O5 Sr4 V1 [R3̄m, No. 166] / r²SCAN+U+rVV10 / formation energy -2.82 eV per atom
La1 Ni3 O4 [Pm3̄n, No. 223] / PBE / formation energy -1.50 eV per atom
Cs1 Se4 Ti2 [R3̄m, No. 166], nonmagnetic calculation / PBE / V/N 28.9 Å3/atom
Bi2 O3 [Pnma, No. 62] / r2SCAN / net magnetic moment μ 0.00 μ_B/atom
As7 Rb3 [R3m, No. 160] / r²SCAN+rVV10 / ρ 3.56 g/cm^3 / energy above the lowest-energy combination of other phases 100 meV atom⁻¹ / cohesive energy E_c 2.75 eV per atom
ordered BiTe₀.₅S₀.₅ [P3m1, No. 156] / r2SCAN / net magnetic moment μ 0.00 μ_B/atom
Lu1 Sb1 Te1 [P4/nmm, No. 129] / r2SCAN / K_0 67 GPa
F7 Mo2 Na1 [Fm3̄m, No. 225] / r²SCAN+U / formation energy -2.49 eV per atom
Fe1 Rh2 Si1 [I4/mmm, No. 139] / r2SCAN / V/N 12.9 Å3/atom
Cs3FeS3 [C2/m] / r²SCAN+rVV10 / net magnetic moment μ 0.00 μ_B/atom
BaPdSe [P63/mmc] / PBE / ρ 6.83 g/cm^3 / cohesive energy E_c 4.00 eV per atom / total DOS at the Fermi energy 0.02 per eV per atom
Mn7 O9 Pb2 [Amm2, No. 38] / r²SCAN+U (remark: the magnetic order is undecided) / maximum on-site magnetic moment 4.00 μB / saturation magnetization 0.21 T / energy gain of the FM state over the most stable alternative spin configuration -159 meV per magnetic atom
Al1 S2 Tl1 [C2/c, No. 15] / PBE / V/N 28.6 Å3/atom
Ba4As2O [Aem2] / r²SCANh / calculated bandgap energy 1.52 eV
O2 Si1 [Cmc2₁, No. 36] / r2SCAN / net magnetic moment μ 0.00 μ_B/atom
SrCaO2 [I41/amd], gap: HSE06 / the Bethe-Salpeter equation (on r²SCAN's bands, from HSE06's gap) / first bright exciton energy (based on the HSE06 gap) 4.50 eV
As1 Fe1 O4 [P3₁21, No. 152] / PBE / V/N 16.0 Å3/atom [lab value: As1 Fe1 O4 (P21/c): volume = 12.36 Å³/atom (diffraction)]
I3 Pb1 Tl1 [Cmcm, No. 63] / HSEsol / formation energy -0.69 eV per atom
K6 Te5 [R3m, No. 160] / PBE / formation energy -0.86 eV per atom
Mn1 Na1 Te2 [P3₁21, No. 152] / r2SCAN / maximum on-site magnetic moment 4.18 μB / saturation magnetization 0.42 T / absolute spin polarisation at the Fermi level 100 % / energy gain of the FM state over the most stable alternative spin configuration 50 meV per magnetic atom
Mg(SO₃F)₂·2H₂O [P2₁/c, No. 14] / evGW0 / calculated bandgap energy 10.84 eV
Cs1 F5 Tl4 [C2/m, No. 12] / r2SCAN / ρ 6.80 g/cm^3 / energy above the lowest-energy combination of other phases 56 meV atom⁻¹ / cohesive energy E_c 3.36 eV per atom
Be3 Co1 O4 [I4̄2m, No. 121] / r²SCAN+U / formation energy -2.49 eV per atom
Li4Ir3SnC [P63] / r2SCAN / V/N 14.1 Å3/atom